| formula | symmetry | system | functional | remark | result | observed |
|---|---|---|---|---|---|---|
| InMg₃Ge₈ | R3̄m | - | DFT (r2SCAN) | - | formation energy from the elements 0.03 eV per atom | - |
| ordered AgInSe₁.₅S₀.₅ | Pm | +2% uniaxial strain along [010], other dimensions held | PET-OMat-S (machine-learned potential) | - | E(ε) − E(0) 2.255 meV per atom; axial stress under uniaxial loading (tensile positive) 1.274 GPa | - |
| In2GaAlO6 | P-6m2 | at 20 GPa | PBEsol+D3(BJ) | - | cell volume per atom 10.3 Å3/atom | - |
| Li₂Sr₂PBi | P6̄m2 | - | PET-OMat-S (machine-learned potential) | - | C44 28.33 GPa; Poisson's ratio (Voigt–Reuss–Hill average) 0.196; polycrystalline longitudinal sound velocity 3.937 km s⁻¹; isotropic aggregate VS 2.421 km s⁻¹; Debye temperature from elastic wave velocities 268.1 K | - |
| ordered Sr₀.₅Ca₀.₅Br | R3̄m | - | DFT (PBEsol) | - | C13 10.37 GPa; C33 32.79 GPa; C44 3.30 GPa; Poisson's ratio (Voigt–Reuss–Hill average) 0.336; polycrystalline longitudinal sound velocity 2.578 km s⁻¹; isotropic aggregate VS 1.283 km s⁻¹ | - |
| Heusler SnFe₂Ti | Fm3̄m | - | DFT (PBEsol) | - | DOS within ~0.2 eV of EF 0.263 states/eV per atom; average band velocity magnitude at EF 1.540 10⁵ m/s | - |
| Sn₂CuAg | P4/mmm | - | r2SCAN+rVV10+SOC | - | formation energy from the elements 0.21 eV per atom | - |
| GaZn₃Sc₄ | R3̄m | - | optPBE-vdW | - | DOS within ~0.2 eV of EF 0.872 states/eV per atom | - |
| zinc indium selenide (ZnIn₂Se₄) | Fd3̄m | - | DFT (PBEsol) | - | computed bandgap energy 0.16 eV | ZnIn2Se4 (defect chalcopyrite, I-4): band gap 1.82 eV (298 K) |
| MgK₂H₃F | Immm | at 1.5 GPa | r2SCAN+D4 | - | lowest zone-center optical phonon frequency (negative if imaginary) 120.0 cm^-1; average ε∞ 2.653; long-wavelength refractive index n∞ averaged over polarisation directions 1.629 | - |
| SnMgPbSe₃ | Imm2 | - | DFT (PBEsol) | doubtful: the gap is so narrow that the bands may be inverted | hole effective mass mh* harmonically averaged over directions 0.170 mₑ | - |
| lead zirconium oxide (PbZrO₃) | P2₁/m | at 4 GPa | DFT (r2SCAN) | without LO-TO splitting | maximum zone-center phonon frequency (no LO-TO splitting) 666 cm^-1 | - |
| h-boron nitride | P6₃/mmc | -0.75% uniaxial strain along [1-100] | QSGW | - | computed bandgap energy 6.93 eV | unstrained BN (hexagonal, P63/mmc): band gap 5.9 eV (direct) |
| Pt₁₀RhIr | I4/mmm | at 4.5 GPa | DFT (r2SCAN) | - | (V − V0)/V0 -1.536 % | - |
| Au4Al | C2/m | on the lattice of Zn4Al | DFT (r2SCAN) | - | computed bandgap energy 0.00 eV | unstrained Au4Al (cubic): band gap 0 eV (metallic, no gap) |
| rock-salt scandium mononitride | - | - | DFT (PBEsol) | - | bulk modulus K 214 GPa | bulk modulus 221 GPa (powder, synchrotron XRD in a diamond anvil cell to 53.9 GPa) |
| In₂AsN | P4/mmm | at 8 GPa | AM05 | without LO-TO splitting | maximum zone-center phonon frequency (no LO-TO splitting) 293 cm^-1 | - |
| AlPd₃ | P6₃/mmc | - | DFT (PBEsol) | - | formation energy from the elements -0.62 eV per atom | - |
| In₂Ni | Fm3̄m | -1% biaxial strain in the (001) plane | vdW-DF3-opt1 | - | DOS within ~0.2 eV of EF 0.429 states/eV per atom; average band velocity magnitude at EF 9.908 10⁵ m/s; E(ε) − E(0) 2.127 meV per atom; half-trace of the in-plane stress tensor (compression negative) -1.684 GPa | - |
| Ga₂Pb₃O₆ | I4/mmm | - | SevenNet-0 (machine-learned potential) | without LO-TO splitting | maximum zone-center phonon frequency (no LO-TO splitting) 530 cm^-1 | - |
| MgNi₂IrB | P4/mmm | - | DFT (PBEsol) | - | lowest zone-center optical phonon frequency (negative if imaginary) 90.19 cm^-1 | - |
| InAl4SbAs4 | R3m | - | hybrid DFT (HSE06) | without LO-TO splitting | maximum zone-center phonon frequency (no LO-TO splitting) 382 cm^-1 | - |
| Ru₅Ta | P4/mmm | - | hybrid DFT (HSE06) | - | computed bandgap energy 0.00 eV | - |
| Ag₅CuPt₂La₄ | Fmm2 | - | hybrid DFT (HSE06) | - | DOS within ~0.4 eV of EF 0.560 states/eV per atom | - |